GW (G0W0 from r2SCAN) predicts that a Te atom occupying a Br lattice site (Te(Br)) in YClBr₂ (C2/m) (1 of 16 replaced) (remark: doubtful) has a calculated largest E_g near the Fermi energy of 2.966 eV. DFT-HSE06 predicts that a Sn atom occupying a S lattice site (Sn(S)) in orthorhombic AgCNS (1 of 8 replaced) has a calculated largest E_g near the Fermi energy of 1.520 eV and a calculated energy separation between the highest filled and lowest empty states of 0.000 eV. As measured, AgCNS (C2/c) has a band gap of 3.4 eV (powder, nanostructure, diffuse reflectance). r2SCAN0 predicts that Ag substituting for Si in beta-Y2Si2O7 (C2/m) (1 in 6) (remark: doubtful) has a calculated largest E_g near the Fermi energy of 3.545 eV. RS-DDH predicts that PdGeSe₃ (C2/m) has a calculated largest E_g near the Fermi energy of 1.490 eV and a calculated energy separation between the highest filled and lowest empty states of 1.490 eV. DFT-r2SCAN gives an In atom occupying a vanadium lattice site (In(V)) in Y₂VO₅ (C2/c) (1 of 4 replaced) (remark: doubtful) a calculated largest E_g near the Fermi energy of 2.598 eV. DFT-r2SCAN gives a Te atom occupying a S lattice site (Te(S)) (5-fold site) in RbAlS₂ (Ama2) (1 of 16 replaced) a calculated largest E_g near the Fermi energy of 3.401 eV and a calculated energy separation between the highest filled and lowest empty states of 3.401 eV. HSE12s predicts that an isolated sheet of SnZnSSe has a calculated largest E_g near the Fermi energy of 2.475 eV and a calculated energy separation between the highest filled and lowest empty states of 2.475 eV. r2SCAN+rVV10 predicts that Ga₈P₆AsSb (Amm2) has a calculated largest E_g near the Fermi energy of 1.161 eV and a calculated energy separation between the highest filled and lowest empty states of 1.161 eV. DFT-r2SCAN gives Na2Li2CaBi2 (R-3m) a calculated largest E_g near the Fermi energy of 0.956 eV and a calculated energy separation between the highest filled and lowest empty states of 0.956 eV. DFT-HSE06 gives Ag₆TaNbS₈ (P4̄m2) a calculated largest E_g near the Fermi energy of 2.620 eV and a calculated energy separation between the highest filled and lowest empty states of 2.620 eV. DFT-HSE06 gives a S atom occupying a Se lattice site (S(Se)) in MgIn₂Se₄ (I4̄2m) (3.12% S doping) a calculated largest E_g near the Fermi energy of 2.003 eV and a calculated energy separation between the highest filled and lowest empty states of 2.003 eV. GW (G0W0 from r2SCAN) predicts that a S atom occupying an O lattice site (S(O)) (site 2 of 3) in Ag₆Mo₂O₇F₃Cl (P3m1) (1 of 14 replaced) has a calculated largest E_g near the Fermi energy of 2.650 eV and a calculated energy separation between the highest filled and lowest empty states of 2.650 eV. DFT-HSE06 predicts that a neutral W self-interstitial (Wᵢ) in MnWO₄ (Cmcm) (simulation box of 36 atoms) (remark: not the ground state) has a calculated largest E_g near the Fermi energy of 1.775 eV, a calculated energy separation between the highest filled and lowest empty states of 1.775 eV, a net magnetic moment of the simulation cell (spin only) of 30 Bohr magnetons and a maximum atom-resolved spin moment of 4.391 Bohr magnetons. DFT-HSE06 gives a W atom occupying an Al lattice site (W(Al)) in delafossite AgAlO₂ (R3̄m) (1 of 7 replaced) a calculated largest E_g near the Fermi energy of 1.607 eV and a calculated energy separation between the highest filled and lowest empty states of 0.000 eV. When undoped AgAlO2 (3-layer polytype, R-3m) is measured, the band gap is 3.2 eV (powder, diffuse reflectance). DFT-HSE06 predicts that a Hf atom occupying a Mg lattice site (Hf(Mg)) in zinc blende MgSe (1 of 27 replaced) (remark: doubtful) has a calculated largest E_g near the Fermi energy of 3.422 eV. Experimentally, undoped MgSe (zincblende, F-43m) has a band gap of 4.0 eV. r2SCAN0 gives a neutral vacancy on the O sublattice (V(O)) (site 2 of 4) in YTiSi₂O₇ (C2) (simulation box of 33 atoms) (remark: doubtful) a calculated largest E_g near the Fermi energy of 4.238 eV. DFT-HSE06 predicts that a S atom occupying an O lattice site (S(O)) (next to 2 Mn and 1 W) in Mn₂HfWO₈ (Cmmm) (1 of 16 replaced) (remark: not the ground state) has a calculated largest E_g near the Fermi energy of 2.022 eV, a calculated energy separation between the highest filled and lowest empty states of 2.022 eV, a net magnetic moment of the simulation cell (spin only) of 16 Bohr magnetons and a maximum atom-resolved spin moment of 3.507 Bohr magnetons. DFT-r2SCAN predicts that Mg₂ZnTe₃ (Cc) has a calculated largest E_g near the Fermi energy of 2.679 eV and a calculated energy separation between the highest filled and lowest empty states of 2.679 eV. LAK predicts that N substituting for Se in Ag3TeSe3Br (R3m) (1 in 12) has a calculated largest E_g near the Fermi energy of 1.382 eV and a calculated energy separation between the highest filled and lowest empty states of 0.000 eV. DFT-HSE06 predicts that TeO₂ (P2₁2₁2₁) has a calculated largest E_g near the Fermi energy of 4.252 eV and a calculated energy separation between the highest filled and lowest empty states of 4.252 eV. In experiments on TeO2 (α, P41212), the optical gap is 3.75 eV. WC gives a Hf atom occupying an Al lattice site (Hf(Al)) in zinc blende AlN (12.5% Hf doping) a calculated largest E_g near the Fermi energy of 3.254 eV and a calculated energy separation between the highest filled and lowest empty states of 0.000 eV. When undoped AlN (zinc blende, F-43m) is measured, the band gap is 5.34 eV (indirect). RS-DDH gives Sn₂SSe₃ (P1) a calculated largest E_g near the Fermi energy of 1.393 eV and a calculated energy separation between the highest filled and lowest empty states of 1.393 eV. SCAN+rVV10 gives Bi substituting for Ge in Sr2AlGeP (P21/m) (1 in 8) a calculated largest E_g near the Fermi energy of 0.427 eV and a calculated energy separation between the highest filled and lowest empty states of 0.000 eV. DFT-HSE06 predicts that a Pb atom occupying an In lattice site (Pb(In)) in CuAu-type CuInS₂ (1 of 8 replaced) has a calculated largest E_g near the Fermi energy of 1.162 eV and a calculated energy separation between the highest filled and lowest empty states of 0.000 eV. When undoped CuInS2 (chalcopyrite) is measured, the band gap is 1.5 eV (direct, rounded value).